Q: What does PBEsol give for Li$_{2}$Sn$_{5}$ in P4/mbm (remark: doubtful)?
A: The density of states within about 0.4 eV of the Fermi level is 0.332 states/eV per atom.

Q: What does LDA give for a (11$\bar{2}$0)-oriented In$_{4}$AlP$_{5}$ surface in R3m (4.1 Å film)?
A: The computed band gap is 1.80 eV.
When Al0.2In0.8P (P63mc) is measured, the band gap is 1.8 eV (nanostructure, 300 K, broad cathodoluminescence peak assigned to the shell).

Q: What does PBE give for InGa$_{2}$Al$_{2}$P$_{5}$ in Cm?
A: The mean distance from P to its 4 nearest neighbours is 2.422 Å.

Q: What does LDA give for a neutral vacancy on the C sublattice (V$_{C}$) (next to 3 Mo and 1 Si) in WMoSi$_{2}$C$_{4}$ in P3m1 (32-atom cell)?
A: The density of states within about 0.4 eV of the Fermi level is 0.322 states/eV per atom.

Q: What does revPBE give for a (11$\bar{2}$0)-oriented CdZn$_{3}$S$_{2}$Se$_{2}$ surface in P3m1 (6.0 Å film)?
A: The ionization energy is 5.85 eV.

Task: estimate the PET-MAD-S 1.6 (machine-learned potential) result for ZrWN$_{2}$ in P$\bar{6}$.
Answer: bulk modulus 282 GPa

Task: estimate the r2SCAN result for Zn$_{2}$CdSSe$_{2}$ in P1.
Answer: volume 23.5 Å³ per atom

Q: What does PBEsol give for a neutral Ti-on-Mg antisite (site 1 of 2) in Mg2TiGeO6 in R3 (40-atom cell, from the pure elements)?
A: The formation energy is 0.94 eV.